Simulation summary

With r2SCAN meta-GGA, we obtain for trigonal Al2 Cu1 in No. 164 a phonon-limited resistivity at 300 K of 4.9 μΩ cm. As measured, Al2 Cu1 (body-centered tetragonal, I4/mcm) has a resistivity of 8 μΩ cm.
Calculations on cubic N1 Zr1 in No. 225 (lattice fixed to that of TiN) with DFT (PBEsol) yield a phonon-limited resistivity at 300 K of 4.8 μΩ cm. In the lab, unstrained N1 Zr1 (fcc, Fm-3m) shows a resistivity of 21 μΩ cm.
Calculations on trigonal Al1 Cu1 Ni1 in No. 156 with DFT (PBEsol) yield a phonon-limited resistivity at 300 K of 7.8 μΩ cm.
Calculations on rock-salt LaS in Fm-3m (+1% biaxial strain in the (001) plane) with DFT (PBEsol) yield a phonon-limited resistivity at 300 K of 14.8 μΩ cm. When unstrained LaS (NaCl type, Fm-3m) is measured, the resistivity is 30 μΩ cm.
With DFT (PBEsol), we obtain for trigonal Al2 Cu1 Ru3 in No. 164 a phonon-limited resistivity at 300 K of 26.8 μΩ cm.
Calculations on Mg2Ni3P in R-3m with DFT (PBEsol) yield a phonon-limited resistivity at 300 K of 15.3 μΩ cm.
With DFT (PBEsol), we obtain for tetragonal Ni1 Zr2 in No. 140 (external pressure of 1.5 GPa) a phonon-limited resistivity at 300 K of 63.3 μΩ cm.
Calculations on tetragonal Cd1 Ti2 in No. 139 with DFT (PBEsol) yield a phonon-limited resistivity at 300 K of 36.6 μΩ cm.
With r2SCAN meta-GGA, we obtain for TaNbMo2 in Fm-3m a phonon-limited resistivity at 300 K of 4.6 μΩ cm.
Calculations on tetragonal Cu1 Ga1 Ti2 in No. 123 (lattice fixed to that of Ti2CuAl) with DFT (PBEsol) yield a phonon-limited resistivity at 300 K of 29.3 μΩ cm.
Calculations on rock-salt HfN (external pressure of 5 GPa) with DFT (PBEsol) yield a phonon-limited resistivity at 300 K of 10.4 μΩ cm. As measured, HfN (Fm-3m) at ambient pressure has a resistivity of 33 μΩ cm (295 K, handbook value).
With r2SCAN meta-GGA, we obtain for trigonal C1 Hf1 Mo1 O1 in No. 156 (lattice fixed to that of HfMoCN) a phonon-limited resistivity at 300 K of 82.6 μΩ cm.